| crystal | symmetry | case | observed | functional | result |
|---|---|---|---|---|---|
| Zr2Ni2Sn | Cmmm | +0.75% biaxial strain in the (010) plane | - | r2SCAN | largest Ni–ligand distance in the first coordination shell 2.723 Å; perpendicular strain ε_⊥ along the (010) normal -0.495 % |
| intermetallic Fe3Sn | Immm | - | Fe3Sn (P63/mmc): volume 13.98 Å³/atom (diffraction) | MACE-MPA-0 (machine-learned potential) | atomic volume 13.7 A^3/atom |
| LiHg2BSe4 | I-4 | -3% biaxial strain in the (001) plane | - | PBEsol | atomic volume 22.0 A^3/atom |
| intermetallic BaMgPd2 | R-3m | - | - | PBEsol | θ_D from elastic constants 213.8 K |